{"compound": "cubic Laves phase TaBe2", "system": "P = 9 GPa", "method": "PET-OMAD-S (machine-learned potential)", "lowest optical phonon frequency at Γ (imaginary shown as negative) [1/cm]": 173.0}
{"compound": "VTi4N5", "space_group": "R-3m, no. 166", "method": "GFN1-xTB (tight binding)", "arithmetic mean of the Voigt and Reuss shear moduli [GPa]": 97.82, "aggregate Young's modulus Y (VRH) [GPa]": 256.5, "single-crystal elastic constant C11 [GPa]": 373.3, "single-crystal elastic constant C12 [GPa]": 200.0, "single-crystal elastic constant C13 [GPa]": 142.2, "single-crystal elastic constant C33 [GPa]": 334.9}
{"compound": "Ca2TiSnO6", "space_group": "I4/m", "method": "PBE", "remark": "doubtful", "hole effective mass (harmonic mean over directions) [m_0]": 2.280}
{"compound": "SnNbSe2Te2", "space_group": "P-6m2, no. 187", "system": "P = 3 GPa", "method": "PBE+D3(BJ)", "D(E) averaged from about 0.2 eV below to about 0.2 eV above E_F [states/eV per atom]": 0.506}
{"compound": "NbLu3O7", "space_group": "Cmcm, no. 63", "method": "MACE-MPA-0+D3(BJ) (machine-learned potential)", "volume per atom [A^3/atom]": 12.5}
{"compound": "ordered NaMnP0.25As0.75", "space_group": "Pmm2, no. 25", "system": "alternating spin-up and spin-down (100) planes", "method": "PBEsol", "magnetic moment [μB per atom]": 0.00}
{"compound": "VTi2TaSi4", "space_group": "Pmmm, no. 47", "method": "PET-OMat-S (machine-learned potential)", "volume per atom [A^3/atom]": 14.6}
{"compound": "NbTa2TiN4", "space_group": "P2/m, no. 10", "method": "WC", "D(E) averaged from about 0.2 eV below to about 0.2 eV above E_F [states/eV per atom]": 0.442}
{"compound": "MnCr3Si4", "space_group": "R3, no. 146", "system": "(0001)-plane biaxial strain: +1.6%", "method": "LDA", "volume per atom [A^3/atom]": 11.6}
{"compound": "ordered Zr0.5Ti0.5O2", "space_group": "Pmn2_1, no. 31", "system": "(001)-plane biaxial strain: +2%, cell clamped out of plane", "method": "LDA", "calculated E_g (direct) [eV]": 3.180, "measured": "unstrained Zr0.5Ti0.5O2 (alloy, Pbcn): band gap = 3.65 eV (diffuse reflectance at room temperature)"}
{"compound": "NbTi2CN2", "space_group": "I4mm, no. 107", "method": "PBEsol", "calculated density [g/cc]": 6.369, "mean nearest-neighbour distance [Å]": 2.101, "length of lattice vector a [Å]": 3.037, "c-axis lattice parameter [Å]": 12.93, "mean Ti-site bond distance (CN = 6) [Å]": 2.147}
{"compound": "ordered Ge0.25Si0.75", "space_group": "P2/m, no. 10", "system": "uniaxially strained by -0.5% along [100]", "method": "GFN1-xTB (tight binding)", "remark": "without LO-TO splitting", "ω_max(Γ) [1/cm]": 444, "measured": "Ge0.25Si0.75 (diamond-type random alloy, Fd-3m): highest zone-centre phonon = 502 cm⁻¹ (film, 300 K, Raman scattering)"}
{"compound": "GaAl5As6", "space_group": "P31m, no. 157", "method": "r²SCAN", "remark": "doubtful: it includes the strain energy of another functional's geometry", "formation energy per atom [eV per atom]": -0.59}
{"compound": "Co2MnB2O6", "space_group": "Pnnm, no. 58", "method": "r²SCAN", "magnetic moment [μB per atom]": 0.09}
{"compound": "ordered ZnS0.5Se0.5", "space_group": "P3m1, no. 156", "system": "ordered, space group P3m1, 25% unlike pairs", "method": "PBEsol", "remark": "doubtful: it includes the strain energy of another functional's geometry", "configurational energy (P63mc ordering taken as zero) [meV/atom]": -0.313}
{"compound": "Rb3Mn8O17", "space_group": "Cm", "method": "PBE+U", "volume per atom [A^3/atom]": 13.0}